DFT (LDA) run on ScGaN2 (P-3m1) (remark: doubtful: it includes the strain energy of another functional's geometry) finished: formation energy = -1.36 eV/atom
DFT (r2SCAN) run on SnFeGe (Ima2), spins ferromagnetic (remark: doubtful: it includes the strain energy of another functional's geometry) finished: formation energy = 0.17 eV/atom
DFT (PBE) run on Ru2CoNiSi8 (P2/m) finished: formation energy = -0.34 eV/atom
DFT (PBEsol) run on Al3SbAs2 (I-4m2) finished: formation energy = -0.30 eV/atom
r²SCAN+rVV10 run on GaB3N2P2 (Imm2) (remark: doubtful: it includes the strain energy of another functional's geometry) finished: formation energy = -0.15 eV/atom
PBE+D3(BJ) run on NaBiS2 (P4/mmm) finished: formation energy = -0.80 eV/atom
PET-OMat-S (machine-learned potential) run on Ni2ZnCu (Fm-3m) finished: formation energy = -0.12 eV/atom
DFT (PBE) run on ZrHfGe2Si2 (C2) finished: formation energy = -0.50 eV/atom
DFT (PBEsol) run on ZrTiO4 (P4/mmm) finished: formation energy = -3.17 eV/atom; vs measured: ZrTiO4 (Pbcn): formation enthalpy -3.4964 eV/atom (298 K)
DFT (PBEsol) run on BiSb (P4/mmm), initial symmetry Pm finished: formation energy = 0.05 eV/atom
DFT (PBE) run on La3Ta2N3O4 (I-4m2) (remark: doubtful: it includes the strain energy of another functional's geometry) finished: formation energy = -2.42 eV/atom
DFT (r2SCAN) run on Hf3Zr3AlSn (R-3) finished: formation energy = -0.26 eV/atom
DFT (PBEsol) run on B6Al2P7As (P3m1) finished: formation energy = -0.20 eV/atom
r²SCAN+D4 run on monoclinic NaOH finished: formation energy = -1.48 eV/atom; vs measured: NaOH (Cmcm): formation enthalpy -425.8 kJ/mol (powder, 298.15 K, solution calorimetry in water)
LAK run on Co2AuCu3Sn6 (P312) (remark: doubtful: it includes the strain energy of another functional's geometry) finished: formation energy = 0.24 eV/atom
PBE+D3(BJ) run on Hf3Se2S4 (P-1) finished: formation energy = -1.58 eV/atom